{"formula": "β-lithium gallium oxide", "xc": "AM05", "elastic constant C33 [GPa]": 150, "elastic constant C44 [GPa]": 49.6, "elastic constant C66 [GPa]": 51.2}
{"formula": "orthorhombic Ba2BiInSe5", "sg": "Cmc21", "xc": "optB86b-vdW", "volume [Å³/atom]": 30.3, "experiment": "volume 30.29 Å³/atom (293 K, diffraction)"}